NiCaC₂ (Amm2); rev-vdW-DF2; DOS near EF (about ±0.2 eV): 0.153 states/eV per atom; mean carrier speed at the Fermi energy: 1.938 10⁵ m/s
HfTiCo2W2 (Imm2); PET-OMat-S (machine-learned potential) (remark: without LO-TO splitting); highest-frequency Γ mode without LO–TO splitting: 298 cm^-1
Al₆BAs₇ (R3m); GFN1-xTB (tight binding); cell volume per atom: 20.5 Å³ per atom
iron(II) sulfide (P6₃/mmc); DFT-PBEsol (remark: without LO-TO splitting); highest-frequency Γ mode without LO–TO splitting: 359 cm^-1
NbV2C2 (R-3m); DFT-r2SCAN (remark: without LO-TO splitting); highest-frequency Γ mode without LO–TO splitting: 625 cm^-1
AlGaB₂N₄ (R3m), -1% (0001) biaxial strain; DFT-PBEsol (remark: without LO-TO splitting); highest-frequency Γ mode without LO–TO splitting: 1153 cm^-1
AlGa₂In₂As₅ (I-4m2), +0.8% (001) biaxial strain; DFT-PBEsol; cell volume per atom: 25.0 Å³ per atom
YVO4 (I41/amd); DFT-r2SCAN; lowest zone-centre optic mode frequency (negative when imaginary): 92.91 cm^-1; lattice thermal conductivity at room temperature, averaged over x, y and z: 9.340 W/(m K); lattice thermal conductivity κ⊥ (normal to c) at room temperature: 8.220 W/(m K); lattice thermal conductivity in the c direction at room temperature: 11.58 W/(m K); κl,avg (300 K, no isotope scattering): 9.351 W/(m K); vs measured: thermal conductivity = 7 W/(m K) (single crystal, along a, undoped, approximate literature average), thermal conductivity = 8.9 W/(m K) (in the basal plane, 295 K, quasi-one-dimensional flash method), thermal conductivity = 9.5 W/(m K) (single crystal, along c, undoped, approximate literature average)
GeSiC₂ (R3m); DFT-PBEsol; ΘD (elastic): 880.6 K
Cd₅S₂Se₃ (R3m); PET-OMat-S+D3(BJ) (machine-learned potential); lattice thermal conductivity at room temperature, averaged over x, y and z: 4.912 W/(m K); lattice thermal conductivity κ⊥ (normal to c) at room temperature: 4.955 W/(m K); κl,avg (300 K, no isotope scattering): 5.023 W/(m K)
AgCu₃Ti₂ (P-6m2); DFT-PBEsol; cell volume per atom: 13.7 Å³ per atom
MoTiP₂ (P-3m1); MACE-MPA-0 (machine-learned potential) (remark: without LO-TO splitting); highest-frequency Γ mode without LO–TO splitting: 418 cm^-1
Ga₂SiO₅ (Cmcm); HISS; computed band gap: 6.38 eV
Hg₂SSe (I-42d); vdW-DF2; cell volume per atom: 31.9 Å³ per atom
TiW₃ (P4/mmm); DFT-PBEsol; ΘD (elastic): 311.5 K
AlGa₂N₂P (Imm2); PET-OMat-S (machine-learned potential); cell volume per atom: 14.1 Å³ per atom
Sn3Pb3Si2 (P3m1); MACE-MPA-0 (machine-learned potential); C44: 5.64 GPa; Poisson's ratio νH in the Hill approximation: 0.381; vL (polycrystal): 2.610 km s⁻¹; vt (polycrystal): 1.146 km s⁻¹; ΘD (elastic): 119.0 K
Al₇GaSb₈ (P3m1); PET-OMAD-S (machine-learned potential); ΔHf: -0.11 eV/atom
MoSi2-type Ti2Zn (I4/mmm); r2SCAN+SOC; cell volume per atom: 16.1 Å³ per atom
Co₂ZrCa (P4/mmm); DFT (LDA); DOS near EF (about ±0.2 eV): 0.664 states/eV per atom; mean carrier speed at the Fermi energy: 2.412 10⁵ m/s; largest single-site spin moment (m_max): 0.000 Bohr magnetons
MgHgBeSe₃ (Imm2); DFT-PBEsol; computed lowest direct band-gap energy E_dir: 0.971 eV
RhRu₅MoW (Amm2); DFT-PBEsol; bulk resistivity at room temperature: 17.0 micro-ohm cm
zinc germanate (Imma); DFT-r2SCAN; total (electronic + ionic) dielectric constant: 12.1; vs measured: Zn2GeO4 (R-3): static permittivity = 7.02 (polycrystal, infrared dispersion analysis)
Br₄I₃Cl (Imm2); rVV10 (remark: doubtful); hole conductivity effective mass (directional harmonic mean): 0.595 m_e